First-principles data

tetragonal CGeSi14 in P-42m, No. 111 by PET-OMAD-S (machine-learned potential) -> lowest optical phonon at the zone centre (negative if imaginary) 96.23 cm⁻¹
Fe7Ru in P-6m2, at 8 GPa by rev-vdW-DF2 (remark: doubtful) -> density of states within about 0.2 eV of the Fermi level 1.138 states/eV per atom
omega-titanium, at 8 gigapascals by GGA-PBE -> computed band gap 0.0 eV [lab value: Ti (hexagonal) at ambient pressure: band gap 0 eV (a metal, no gap)]
orthorhombic TaNbO4 in Pmmm, No. 47, at 6 gigapascals by r²SCAN -> density of states within about 0.4 eV of the Fermi level 0.374 states/eV per atom
hexagonal InCuSn2 in P-6m2, No. 187 by PET-OMat-S (machine-learned potential) (remark: without LO-TO splitting) -> highest zone-center phonon frequency 177 cm⁻¹
tetragonal KTaO2S in P4/mmm, No. 123, at 15 gigapascals by GGA-PBE -> change in volume -8.744 %
hexagonal GaKO2 in P6_3/mmc, No. 194 by SCAN (remark: doubtful: it includes the strain energy of another functional's geometry) -> formation energy -1.6 eV per atom
HfAu2 in I4/mmm by LAK -> density of states within about 0.2 eV of the Fermi level 0.455 states/eV per atom, mean Fermi velocity 3.346 10⁵ m/s
tetragonal AsO2 (arsenic dioxide) in P4_2/mnm, No. 136 by r²SCAN -> volume 11 Å³ per atom [lab value: AsO2 (Pnma): volume 13.63 Å³/atom (diffraction)]
hexagonal TaMoN2 in P-6, No. 174 by LAK (remark: doubtful: it includes the strain energy of another functional's geometry) -> formation energy -0.7 eV per atom
hexagonal Hf3Pt in P6_3/mmc, No. 194, at 5 gigapascals by GGA-PBE -> density of states within about 0.2 eV of the Fermi level 0.996 states/eV per atom
trigonal Cu2SSe in P3m1, No. 156 by SevenNet-0 (machine-learned potential) (remark: without LO-TO splitting) -> highest zone-center phonon frequency 427 cm⁻¹
monoclinic CoCu in C2/m, No. 12, under uniaxial strain of -0.8% in the [100] direction by MEAM (force field) -> volume 12 Å³ per atom
rhombohedral SnSi5C6 in R3, No. 146 by revTPSS -> hole mass (harmonic mean over directions) 0.631 m_e
cubic VMn2Sn in Fm-3m, No. 225 by GGA-PBEsol (remark: doubtful) -> elastic Debye temperature 459.7 K
FeB-type titanium monosilicide, under uniaxial strain of +3% in the [001] direction, other dimensions fixed by GGA-PBE -> density of states within about 0.2 eV of the Fermi level 0.349 states/eV per atom, energy relative to the unstrained cell 12.05 meV/atom, uniaxial stress, positive in tension 8.213 GPa